DFT results

crystal	space group	method	remark	E$_{f}$ [eV/atom]	measured
Li2SO4·H2O	P21	r²SCAN+D3	-	-1.77	formation enthalpy = -414.2 kcal/mol for Li2SO4(H2O) (298 K)
thallium vanadium sulfide	No. 217	PBE0	-	-0.69	-
ZnBr2	I41/acd	r²SCAN+D4	-	-1.03	formation enthalpy = -326.9 kJ/mol (298 K)
NaInTe$_{2}$	No. 140	r²SCAN	-	-0.75	-
beryllonite (sodium beryllium phosphate)	-	r²SCAN	-	-2.67	-
Heusler Co2MnSi	Fm-3m	BEEF-vdW, with its ensemble's spread	-	-0.45	formation enthalpy = -169 kJ/mol (at 298 K, by direct synthesis calorimetry)
NiNb2O6	Pbcn	optB86b-vdW	-	-2.39	-
calcium hexaboride	No. 221	B3LYP	-	-0.50	formation enthalpy = -28.6 kcal/mol (298 K)
B33 ZrNi	-	revPBE+D3	-	-0.46	formation enthalpy = -97.1 kJ/mol (powder, calorimetry)
galenobismutite (PbBi$_{2}$S$_{4}$)	-	vdW-DF2	it relaxed far from the starting structure	-0.51	-
Pt2Al3	P-3m1	r²SCAN	-	-1.09	formation enthalpy = -475 kJ/mol (quoted from the de Boer and Pretorius compilations)
CdI2-type magnesium iodide	No. 164	BLYP	it relaxed far from the starting structure	-1.13	formation enthalpy = -86 kcal/mol (298 K)
beryllium sulfate	No. 82	GGA-PBEsol	-	-1.92	formation enthalpy = -1200.8 kJ/mol (tetragonal, 298 K)
cubic potassium cobalt fluoride	-	PBE0	-	-2.73	-
kosmochlor (NaCrSi$_{2}$O$_{6}$)	-	r²SCAN+D4	-	-2.82	-
Cu$_{2}$NiSn	No. 225	rev-vdW-DF2	-	0.04	Cu2NiSn (alloy, Fm-3m): formation enthalpy = -56.39 kJ/mol (298 K, tin solution drop calorimetry)
thorium sesquisulfide	No. 62	MS2	-	-2.04	formation enthalpy = -258.6 kcal/mol (298 K, solution calorimetry)
chrysoberyl (beryllium aluminate)	-	LAK	-	-3.19	formation enthalpy = -549.8 kcal/mol, or -3.406 eV/atom (chrysoberyl)
Ba$_{2}$YInTe$_{5}$	No. 36	vdW-DF2	-	-1.38	-
Sm$_{2}$Mn$_{3}$Sb$_{4}$S$_{12}$	No. 12	GGA-PBE	-	-0.78	-
LaRhO3	Pnma	vdW-DF2	-	-2.47	-
BaIrO3	Pm-3m	r²SCAN+rVV10, corrected for spin-orbit coupling	-	-1.82	-
monoclinic germanium phosphide	-	optB88-vdW	-	-0.02	formation enthalpy = -24.3 kJ/mol (give or take 0.016, relative to white phosphorus, at 298 K, from the dissociation pressure)
CsGdHgSe$_{3}$	No. 63	r²SCAN+D4	-	-1.44	-